First-principles data

cubic CsPaO$_{3}$ in Pm$\bar{3}$m
functional: r2SCAN
net spin moment: 0.00 Bohr magnetons per atom

hexagonal DyNiTl in P$\bar{6}$2m, H in an interstitial position
functional: r2SCAN
remark: 4f moments left out
ΔM$_{tot}$ of the cell on adding one H atom: 0.00 μB

NaAlSiTeSe2S in P1
functional: HSE06
computed E$_{g}$^dir: 2.81 eV
computed energy gap including spin-orbit interaction: 2.81 eV

orthorhombic CaMn$_{2}$O$_{4}$ in Fddd
functional: r²SCAN+U
calculated density: 4.30 g/cm3
expt.: CaMn2O4 (marokite, Pbcm): density = 4.64 g/cm³ (single crystal)

tetragonal Ba$_{2}$FeWO$_{8}$ in I$\bar{4}$
functional: HSE06
computed band-gap energy: 3.47 eV

wolframite InTaO$_{4}$
functional: r2SCAN
mean atomic volume: 12.1 A^3/atom
expt.: volume = 11.98 Å³/atom (diffraction)

orthorhombic inverse perovskite Sr$_{3}$SiO
functional: r²SCAN+rVV10
calculated density: 4.02 g/cm3
energy relative to competing phases: -24 meV per atom
cohesive energy E$_{c}$: 4.23 eV/atom

Zr5ZnSb2 in Cmcm
functional: r²SCAN+rVV10
computed band-gap energy: 0.00 eV

FeGaSiO5 in Pnma
functional: r2SCAN
maximum magnetic moment on an individual atom: 3.91 μB
μ_0M_s: 0.00 T
energy of the lowest non-ferromagnetic order relative to the ferromagnetic state: -30 meV per magnetic atom

triclinic CaPtSiO$_{5}$ in P$\bar{1}$
functional: HSE06
computed E$_{g}$^dir: 2.56 eV

Co4Sc3Cr2V3O16 in P21
functional: r2SCAN
ΔH$_{f}$: -2.51 eV/atom

monoclinic RhIr$_{3}$Si$_{2}$ in P2$_{1}$/m
functional: r2SCAN
calculated density: 15.23 g/cm3
cohesive energy E$_{c}$: 6.59 eV/atom
density of states at the Fermi level: 0.521 per eV per atom

trigonal Hf$_{4}$Zr$_{15}$N$_{20}$ in P$\bar{3}$m1
functional: r2SCAN
net spin moment: 0.00 Bohr magnetons per atom

rhombohedral KPb$_{2}$BiSe$_{2}$S$_{2}$ in R$\bar{3}$m, neutral Pb monovacancy
functional: r²SCAN+rVV10
vacancy-induced change in total magnetic moment: 0.00 μB

Mg13Cd4Al12 in I-43m, (100) surface
functional: r2SCAN
work function φ: 4.11 eV

InS in Pnnm
functional: HSE06
computed band-gap energy: 2.25 eV
expt.: band gap = 2.11 eV (orthorhombic, single crystal, 10 K, optical absorption)

tetragonal Sr$_{4}$GeTe$_{2}$ in I$\bar{4}$2d
functional: r2SCAN
calculated density: 4.66 g/cm3
energy relative to competing phases: 45 meV per atom
cohesive energy E$_{c}$: 3.63 eV/atom

rock-salt LaN in Fm-3m
functional: r2SCAN
calculated density: 6.80 g/cm3
cohesive energy E$_{c}$: 5.88 eV/atom
expt.: density = 6.73 g/cm³ (cubic, 298 K), cohesive energy = 1205 kJ/mol (heats of formation)

tetragonal Ca$_{2}$ScO$_{3}$ in I4/mmm
functional: r2SCAN
compression modulus: 135 GPa

orthorhombic Y$_{4}$ZrNi$_{25}$ in Cmmm
functional: r²SCAN, from the Fermi surface
average unscreened plasma frequency: 3.60 eV

Fe2Al2Ge in C2/m, (310) surface
functional: r2SCAN
work function φ: 4.53 eV

Ca3Al2O5F2 in I4/mmm
functional: HSEsol
computed E$_{g}$^dir: 6.44 eV
calculated density: 3.69 g/cm3
energy relative to competing phases: 47 meV per atom

monoclinic AgCr$_{2}$F$_{7}$ in C2/c
functional: r2SCAN
compression modulus: 50 GPa

hexagonal Be$_{3}$In$_{2}$Si$_{6}$O$_{18}$ in P6/mcc
functional: r2SCAN
calculated density: 3.22 g/cm3
energy relative to competing phases: 5 meV per atom
cohesive energy E$_{c}$: 6.11 eV/atom